Simulation summary

| Compound | Space group | Case | Functional | Remark | Maximum site-projected spin moment [Bohr magnetons] | observed |
|---|---|---|---|---|---|---|
| InMn2LiTe4 | I-42m | - | PBE | - | 4.002 | - |
| SnSiO4 | C222_1 | Cl atom occupying an O lattice site (Cl_O) (site 2 of 2), x_Cl = 6.25% | PBEsol | doubtful | 0.338 | - |
| VTi2HfO8 | Cmmm | - | r2SCAN | - | 0.967 | - |
| H12CrN4Cl2I | C2/m | - | r²SCAN+rVV10 | - | 2.930 | - |
| GaV4S8 | F-43m | (0 0 1)-oriented surface, d_slab = 4.8 Å | r2SCAN | - | 1.287 | - |
| Ni4SiGeO8 | F-43m | - | r2SCAN | doubtful | 1.656 | - |
| Bi2MnSe2Te2 | R-3m | - | PBE+D3(BJ) | - | 4.270 | - |
| AlFeBi2O6 | R3 | - | PBEsol0 | - | 4.191 | - |
| CoCuLaGe2 | I-4m2 | (1 0 0)-oriented surface, d_slab = 8.3 Å | PBEsol | doubtful | 0.435 | - |
| manganese metagermanate ilmenite | - | - | PBE | - | 4.780 | ordered moment = 4.6 μB (for Mn, 4.2 K, time-of-flight neutron powder diffraction) |
| CsNiCl3 (cesium nickel chloride) | P6_3/mmc | - | PBE | - | 1.485 | ordered moment = 1.05 μB (for Ni, extrapolated to 0 K) |
| Fe3Ge | Pm-3m | (111) surface, 6.2 Å film | PBEsol | - | 2.312 | - |
| SnVS4 | C2/m | 2D form, 2L | r²SCAN+D3(BJ) | - | 1.074 | - |
| NbTiO4 | Pnc2 | (0 1 0)-oriented surface, d_slab = 9.3 Å | PBE | - | 0.001 | - |
| CrF3 (chromium(III) fluoride) | R-3c | - | SCAN | - | 2.839 | ordered moment = 3 μB (for Cr, 4.2 K) |
| BaMnO3 | P63mc | neutral Mn-on-Ba antisite, 30-atom cell | PBEsol | doubtful | 4.256 | - |